How well do first-principles methods describe VTc (Pm-3m)?

### Lattice constant a
| source | value | notes |
|---|---|---|
| r²SCAN | 3.006 Å | calculated |
| measured | 3.02 Å | diffraction |
| measured | 3.025 Å | diffraction |

### Volume
| source | value | notes |
|---|---|---|
| revTPSS | 13.44 Å³/atom | calculated |
| GGA-PBEsol | 13.34 Å³/atom | calculated |
| GGA-PBE | 13.78 Å³/atom | calculated |
| r²SCAN | 13.58 Å³/atom | calculated |
| r²SCAN+SOC | 13.59 Å³/atom | calculated |
| MACE-MPA-0 (machine-learned potential) | 13.81 Å³/atom | calculated |
| measured | 13.84 Å³/atom | diffraction |
| measured | 13.77 Å³/atom | diffraction |